1. HfPdAl in F-43m: SevenNet-l3i5 (machine-learned potential) volume 19.5 Å³ per atom
2. TiSiO₄ in C2: PBE+U volume 17.3 Å³ per atom
3. ZrNCl in R3̄m: LDA volume 16.4 Å³ per atom; vs expt.: volume 17.29 Å³/atom (diffraction)
4. ordered Sc₀.₅In₀.₅N in P2/m: PET-OMat-S (machine-learned potential) volume 12.3 Å³ per atom
5. SnGeSi₄O₁₂ in C2: PBEsol volume 13.5 Å³ per atom
6. Sb2S3 in R-3m: SevenNet-l3i5+D3(BJ) (machine-learned potential) volume 23.0 Å³ per atom; vs expt.: Sb2S3 (Pnma): volume 24.22 Å³/atom (128 K, diffraction)
7. ordered Ba₀.₅Sr₀.₅MnO₃ in P6̄m2: MACE-MPA-0+D3(BJ) (machine-learned potential) (remark: not the ground state) volume 13.5 Å³ per atom
8. TiSi in Cmmm: PET-OMAD-S (machine-learned potential) volume 14.1 Å³ per atom
9. AlCu in R3̄m: PBEsol volume 13.4 Å³ per atom; vs expt.: AlCu (C2/m): volume 14.03 Å³/atom (diffraction)
10. Li4Mg8GaAg3 in Pm-3m: PBE volume 18.6 Å³ per atom
11. PdNiSi₂ in Pmn2₁: PBEsol volume 13.3 Å³ per atom
12. YCuAs₂ in P4/nmm: PBEsol volume 18.1 Å³ per atom; vs expt.: volume 18.67 Å³/atom (293 K, diffraction)